According to r²SCAN, W4CoNi4Pt3 (Pmm2) has an energy of formation of -0.12 eV/atom.
According to r²SCAN, orthorhombic In2VO4(AsO4) (Pmmn) has a density of 5.02 g/cm³, an energy above competing phases of 5 meV/atom and a cohesive energy of 4.86 eV/atom.
At the r2SCAN+rVV10 level, monoclinic Na2Bi2HfTi2O10 (P2_1/c) shows a volume of 12.7 Å³/atom.
According to PBEsol, monoclinic Pd5PtTe4 (C2) has a net moment of 0.00 μB/atom.
According to r2SCANh, orthorhombic Ba2TiO4 (Pnma) has a volume of 15.3 Å³/atom. Experiment gives Ba2TiO4 (P21/c) a volume of 17.65 Å³/atom (diffraction).
At the HSE06 level, trigonal AlSiTe3 (P-31m) shows a theoretical band gap of 1.72 eV.
At the r2SCAN+rVV10 level, KY3O4F2 (P-3m1) shows a volume of 14.8 Å³/atom.
According to HSE06 with independent particles, at long wavelengths, BiCu2SbS4 (Pmn21) (wavelength: 1550) has a long-wave refractive index by independent particles on HSE06's bands of 3.18 and a long-wave birefringence by independent particles on HSE06's bands of 0.082.